Computed values

H-phase Ti<sub>2</sub>AlN by HSE06 -> Debye temperature T<sub>D</sub> 779 K; vs measured: Debye temperature = 740 K (211 MAX phase, from elastic constants)
ZrSiS [P4/nmm] by revPBE (remark: without LO-TO splitting) -> top zone-centre optical mode 336 1/cm; vs measured: highest zone-centre phonon = 347 cm⁻¹ (tetragonal PbFCl-type, single crystal, 300 K, Raman spectroscopy)
YGa [Cmcm] by r2SCAN+D4 -> atomic volume 24 A^3/atom; vs measured: volume = 23.79 Å³/atom (diffraction)
BaCuTeF [#129] by HSE06, corrected for spin-orbit coupling -> theoretical smallest direct gap 1.80 eV; vs measured: band gap = 2.3 eV (298 K, bulk sample)